First-principles data

Calculations on La3AlO6 (space group R-3) with SevenNet-0 (machine-learned potential) yield a formation energy per atom of -3.30 eV/atom.
With PET-OMat-S (machine-learned potential), we obtain for FePdNi2 (space group Pmm2) a formation energy per atom of -0.06 eV/atom.
With SevenNet-0 (machine-learned potential), we obtain for TiFeCoNi (space group P4mm) a formation energy per atom of -0.21 eV/atom.
Calculations on cubic MoO3 with PBEsol yield a formation energy per atom of -1.89 eV/atom. Experiment gives MoO3 (Pnma) a formation enthalpy of -755 kJ/mol (298 K).
With PBEsol, we obtain for Al5InN6 (space group C2/m) a formation energy per atom of -1.04 eV/atom.
Calculations on W3MoS2Se6 (space group Pm) with PET-OMat-S (machine-learned potential) (remark: doubtful: it includes the strain energy of another functional's geometry) yield a formation energy per atom of -0.62 eV/atom.
Calculations on In6P3As2Sb (space group P-4m2) with PET-OMAD-S (machine-learned potential) yield a formation energy per atom of -0.16 eV/atom.
Calculations on Mn2O3 (space group Ia-3) with PBEsol yield a formation energy per atom of -1.68 eV/atom. In the lab, it shows a formation enthalpy of -957 kJ/mol (Sc2O3 type, 298 K).
With r²SCAN, we obtain for TiAl3 (space group C2/m) a formation energy per atom of -0.17 eV/atom. When TiAl3 (I4/mmm) is measured, the formation enthalpy is -147.7 kJ/mol (298 K, direct reaction calorimetry).
With PET-OMat-S (machine-learned potential), we obtain for Li4AgInSn2 (space group R-3m) a formation energy per atom of -0.32 eV/atom.
Calculations on Ag9InSnSb (space group P4mm) with r²SCAN+rVV10 (remark: doubtful: it includes the strain energy of another functional's geometry) yield a formation energy per atom of 0.01 eV/atom.
With revTPSS, we obtain for CuIn (space group Pm-3m) (remark: doubtful: it includes the strain energy of another functional's geometry) a formation energy per atom of 0.12 eV/atom.
Calculations on ZrW4C5 (space group P-6m2) with PBEsol yield a formation energy per atom of -0.18 eV/atom.
Calculations on FePtNi (space group P3m1) with PET-OMat-S (machine-learned potential) yield a formation energy per atom of -0.07 eV/atom.
With MACE-MPA-0 (machine-learned potential), we obtain for PtCoGeSi (space group Pmn21) a formation energy per atom of -0.47 eV/atom.
With SCAN, we obtain for TiAl (space group R-3m) (remark: doubtful: it includes the strain energy of another functional's geometry) a formation energy per atom of -0.22 eV/atom. Experimentally, TiAl (P4/mmm) has a formation enthalpy of -72.7 kJ/mol.
Calculations on In2Al3Sb2As3 (space group R3m) with optB88-vdW yield a formation energy per atom of -0.31 eV/atom.
Calculations on TiCrN2 (space group P2/m) with PBEsol yield a formation energy per atom of -1.27 eV/atom.
Calculations on Re3MoO12 (space group Im-3m) with revPBE (remark: doubtful: it includes the strain energy of another functional's geometry) yield a formation energy per atom of -1.60 eV/atom.
With SCAN, we obtain for Hf4SSe6Te (space group Pm) (remark: doubtful: it includes the strain energy of another functional's geometry) a formation energy per atom of -1.42 eV/atom.
Calculations on Bi2ScAlO6 (space group P4/mmm) with PBE (remark: doubtful: it includes the strain energy of another functional's geometry) yield a formation energy per atom of -1.98 eV/atom.
With LDA, we obtain for Cd2SiGeO6 (space group R3) a formation energy per atom of -2.17 eV/atom.
Calculations on Cu2InAlO4 (space group P-3m1) with PBEsol yield a formation energy per atom of -1.54 eV/atom.
Calculations on Zn3B2Ge3C2 (space group P-6m2) with PBE yield a formation energy per atom of 0.67 eV/atom.